Simulation summary

According to DFT (LDA), rutile TiO2 (+3% strain along [001], no Poisson relaxation) has a calculated band gap of 1.70 eV. In experiments on unstrained TiO2 (rutile, P42/mnm), the band gap is 3.0 eV (bulk).

At the DFT-PBE level, 4H-SiC (+1.2% (0001) biaxial strain) shows an ε_zz (z normal to the (0001) plane) of -0.220 %.

According to DFT-PBEsol, CoFeB2 [#31] has a magnetic moment per atom of 0.27 μB/atom.

According to DFT-PBE, Cd3Zn3S4Se2 [P3m1] (-3% biaxial strain in the (0001) plane, other dimensions held) has an effective mass of electrons of 0.12 m0.

At the GW (G0W0 from LDA) level, hexagonal BN (shear strain of +2.25% between the [11-20] and [1-100] directions) shows a calculated band gap of 4.98 eV. As measured, unstrained BN (hexagonal, P63/mmc) has a band gap of 6.4 eV (approximate).

At the SevenNet-0 (machine-learned potential) level, B2 RhAl [Pm-3m] shows a heat of formation of -1.11 eV per atom. When RhAl (Pm-3m) is measured, the formation enthalpy is -212.7 kJ/mol (powder, direct synthesis calorimetry).

According to PET-OMat-S (machine-learned potential), SiGe [#44] (-1% (001) biaxial strain) has a volume of 22.9 Å3/atom.

According to PET-OMat-S (machine-learned potential), NiCoGeSi [#4] has a polycrystalline shear modulus in the Voigt-Reuss-Hill approximation of 65.13 GPa and a Hill-averaged Young's modulus of 173.2 GPa.

At the DFT-PBE level, fluorite-type Ga2Pt [#225] (remark: without LO-TO splitting) shows a highest optical phonon frequency at Γ of 161 cm^-1.

At the DFT-PBE level, ScGeSbTe4 [#67] shows a volume of 30.7 Å3/atom.

According to DFT-PBEsol, Nb2TaCN2 [#71] has a volume of 10.8 Å3/atom.

At the DFT-PBE level, a 2D slab of NbTeSe shows an electronic DOS in a window of about ±0.2 eV centered on the Fermi energy of 0.721 states/eV per atom.

According to PET-MAD-S 1.6 (machine-learned potential), GeCuPF [#123] has a volume of 14.9 Å3/atom.

According to HSE06@PBE, a 2D slab of BiSb3Se3Te3 (remark: doubtful) has a conduction band minimum below the vacuum level of 4.44 eV.

At the PET-OMat-S (machine-learned potential) level, Mo2HfCN2 [#156] shows a lowest Γ-point phonon frequency excluding acoustic modes (imaginary reported as negative) of 89.29 cm^-1.

At the DFT-PBEsol level, NiMnV2O7 [C2] shows a calculated band gap of 0.00 eV.

At the Tersoff (force field) level, Si [#12] (uniaxial strain ∥ [100]: +2.4%) (remark: without LO-TO splitting) shows a highest optical phonon frequency at Γ of 609 cm^-1. Measurements on unstrained Si (Fd-3m) find a highest zone-centre phonon of 520 cm⁻¹ (Raman scattering).

At the PBE+D3(BJ) level, GaInS2 [#187] (uniaxial strain ∥ [1-100]: -1.5%) shows a cell parameter a of 3.695 Å, a lattice parameter c of 15.88 Å, a ρ of 4.357 g cm⁻³, a mean nearest-neighbour (NN) spacing of 2.435 Å, a minimum first-shell distance around S of 2.377 Å and a maximum distance from S to its first-shell neighbors of 2.497 Å.

According to DFT-r2SCAN, Ti2TaHfO8 [#47] (+0.5% (001) biaxial strain) has an electronic DOS in a window of about ±0.4 eV centered on the Fermi energy of 0.359 states/eV per atom, a spin polarization P close to the Fermi level of 55.76 %, a largest local magnetic moment (spin contribution) of 0.489 Bohr magnetons, an E_strained − E_unstrained of 0.862 meV/atom and an average in-plane stress (tensile positive) of 2.842 GPa.

According to PET-OMat-S (machine-learned potential), B4SbAs3 [P-43m] has a volume of 15.1 Å3/atom.

According to DFT-PBEsol, AlIn2N3 [#164] (uniaxial strain ∥ [11-20]: -2.4%) has a volume of 11.0 Å3/atom.

At the DFT-PBEsol level, Co7PtSi4 [#25] shows a ρ of 9.096 g cm⁻³, a mean nearest-neighbour (NN) spacing of 2.301 Å, a cell parameter a of 3.653 Å, a unit-cell parameter b of 4.826 Å, a lattice parameter c of 7.454 Å and a Co-site bond distance averaged over the first neighbor shell of 2.510 Å.

According to DFT-PBEsol, NaLiNb2O6 [R3] has a reciprocal of the direction-averaged inverse hole effective mass of 2.815 m0.

According to WC, WNb [#166] has an electronic DOS in a window of about ±0.2 eV centered on the Fermi energy of 1.153 states/eV per atom.